First-principles data

IrSb3 (space group Im-3), -1.6% biaxial strain in the (111) plane | PBEsol | cell volume per atom 24 Å³ per atom [measured: unstrained IrSb3 (Im-3): volume = 24.76 Å³/atom (diffraction)]
Li3PO4 (space group I-42m, #121) | HSE06 | theoretical E_g^dir 8.589 eV [measured: Li3PO4 (Pnma): optical gap = 8.16 eV (single crystal, 293 K, optical absorption edge at K = 100 cm-1)]
HfNi3 (space group Pm-3m) | r2SCAN | density of states within about 0.2 eV of the Fermi energy 0.299 states/eV per atom | average Fermi velocity 2.055 10⁵ m/s
HgYOSe (space group C2, #5) | LDA | heat of formation -2.1 eV per atom
NbW (space group Pm-3m) | PBEsol | heat of formation 0.0 eV per atom
YSbV2O8 (space group P2, #3) | r2SCAN (remark: without LO-TO splitting) | highest phonon wavenumber at q = 0 (without LO–TO splitting) 939 1/cm
Sr2HfPtO6 (space group C2/m, #12), -1.5% biaxial strain in the (001) plane | r2SCAN | cell parameter a 9.674 Å | b-axis length 5.574 Å | lattice parameter c 5.759 Å | ρ_calc 8.394 g/cm3 | mean NN distance 2.110 Å | minimum distance from Pt to its nearest neighbors 1.997 Å
gahnite (ZnAl2O4) | r2SCAN (remark: without LO-TO splitting) | highest phonon wavenumber at q = 0 (without LO–TO splitting) 781 1/cm [measured: highest zone-centre phonon = 758 cm⁻¹ (single crystal, Raman)]
ordered PbSe0.8Te0.2 (space group Immm, #71) | r2SCAN (remark: without LO-TO splitting) | highest phonon wavenumber at q = 0 (without LO–TO splitting) 143 1/cm
TiNiCuAl (space group F-43m, #216), at 12 GPa | PBEsol (remark: without LO-TO splitting) | highest phonon wavenumber at q = 0 (without LO–TO splitting) 348 1/cm
SrLuCuS3 (space group Cmcm) | HSE03 | cell volume per atom 21 Å³ per atom [measured: volume = 21.15 Å³/atom (298 K, diffraction)]
InVO2 (space group R-3m, #166) | LDA | magnetic moment 0.4 μB/atom
Ga4TeS3H4 (space group P1, #1) | HSE06+D3(BJ) (remark: doubtful: the cell and its end members may not have kept one structure) | alloy formation enthalpy from the P1 parent compounds GaSH and GaTeH 23.96 meV/atom
Ti3Cu (space group I4/mmm, #139) | HISS | density of states within about 0.2 eV of the Fermi energy 0.880 states/eV per atom | average Fermi velocity 2.711 10⁵ m/s
KAlGe (space group P-6m2) | MACE-MPA-0 (machine-learned potential) | cell volume per atom 29 Å³ per atom
ordered Mg0.6Zn0.4O (space group C2/m, #12) | PBEsol | cell volume per atom 9 Å³ per atom